crystal & space group & system & theory & remark & result & measured \\
\hline
AlSH & P1 & - & rev-vdW-DF2 & - & formation energy -0.67 eV per atom & - \\
Mn$_3$WO$_6$ & R$\bar{3}$ & - & TASK & not the ground state & calculated band gap 1.63 eV & - \\
CuGeP$_2$ & Ama2 & - & r2SCAN meta-GGA & - & density of states within about 0.4 eV of the Fermi level 0.314 states/eV per atom; energy relative to the I-42d order -0.232 meV/atom & - \\
phi-AgIn$_2$ & - & - & HSEsol & - & volume 21.6 Å³ per atom & volume 22.17 Å³/atom (diffraction) \\
SmCo3B2 & P6/mmm, No. 191 & - & PBEsol+DMFT & - & largest lasting moment of a d shell in the paramagnet 0.138 μB; largest instantaneous moment of a d shell 1.417 μB; mass enhancement of the quasiparticles 1.338 & - \\
pyrite-type lead dioxide & Pa$\bar{3}$ & +4.5% strain applied along the [001] axis & MACE-MPA-0 (machine-learned potential) & - & volume 13.8 Å³ per atom & unstrained PbO2 (P42/mnm): volume 13.87 Å³/atom (diffraction) \\
ZrAgAl & P$\bar{6}$2m & - & r2SCAN meta-GGA & - & elastic constant C33 174.6 GPa; elastic constant C44 76.55 GPa; Poisson's ratio (Hill average) 0.292; longitudinal speed of sound in a polycrystal 5.465 km/s; transverse speed of sound in a polycrystal 2.962 km/s; elastic Debye temperature 370.7 K & - \\
Ag2GeSSe2 & Cmc21 & - & vdW-DF & - & calculated band gap 0.20 eV & - \\
FeN (iron mononitride) & I4/mmm & - & DFT (PBEsol) & - & density 7.177 g/cm³; mean distance to the nearest neighbour 2.003 Å; lattice constant a 2.840 Å; lattice constant c 4.007 Å; mean distance from the Fe site to its 6 nearest neighbours 2.007 Å & - \\
MnPd$_2$Ni & P4/mmm & - & DFT (PBEsol) & not the ground state & bulk modulus 174 GPa & - \\
Fe5Ni6Al & Immm & +1.5% uniaxial strain along [001], other dimensions held & DFT (PBEsol) & - & density of states within about 0.4 eV of the Fermi level 0.797 states/eV per atom; spin polarisation near the Fermi level -36.55 %; largest spin moment on one atom 2.684 μB; energy relative to the unstrained cell 1.897 meV/atom; uniaxial stress, positive in tension 3.764 GPa & - \\
bcc argon & - & external pressure of 4 GPa & r²SCAN+D3(BJ) & - & calculated band gap 10.15 eV & Ar (solid) at ambient pressure: band gap 14.2 eV (ionization to conduction band bottom) \\
Ni2AgCu4 & Imm2 & - & PET-OMat-S (machine-learned potential) & - & lowest optical phonon at the zone centre (negative if imaginary) 71.39 cm⁻¹ & - \\
C4H21NO6 & P21/m & - & HSE06+D3(BJ) & - & electron effective mass 0.87 electron masses & - \\
BaZnMnO4 & Fmm2 & - & r2SCAN meta-GGA & doubtful & electron effective mass 0.45 electron masses & - \\
Zr$_2$CrRh & Cmmm & - & r2SCAN meta-GGA & - & formation energy -0.34 eV per atom & - \\
Ni$_3$Te$_4$ & R$\bar{3}$m & external pressure of 10 GPa & PET-OMAD-S (machine-learned potential) & - & volume 18.0 Å³ per atom & - \\
Ni5AuIn9 & P31m & - & HSE12s & - & volume 18.2 Å³ per atom & - \\
MgTiCl$_6$ & P$\bar{3}$ & - & DFT (PBEsol) & doubtful & hole mass (harmonic mean over directions) 2.820 m_e & - \\
MgHg$_2$ZnO$_4$ & Pmm2 & - & rev-vdW-DF2 & - & volume 13.3 Å³ per atom & - \\
OsPt$_6$Ni & P4/mmm & - & PET-OMat-S (machine-learned potential) & - & shear modulus (Hill average) 83.36 GPa; Young's modulus (Hill average) 224.7 GPa; elastic constant C11 328.7 GPa; elastic constant C12 206.1 GPa; elastic constant C13 205.0 GPa; elastic constant C33 323.0 GPa & - \\
AgYPo$_2$ & R$\bar{3}$m & - & DFT (PBEsol) & - & volume 29.9 Å³ per atom & - \\
Zr$_3$Se$_2$Te$_4$ & P$\bar{3}$m1 & under biaxial strain of -1.5% in the (0001) plane & DFT-LDA & - & density of states within about 0.2 eV of the Fermi level 0.305 states/eV per atom; energy relative to the unstrained cell 3.845 meV/atom; mean in-plane stress, positive in tension -1.652 GPa & - \\
InGa$_3$Al$_3$As$_7$ & R3m & - & DFT (PBEsol) & - & formation energy -0.34 eV per atom & - \\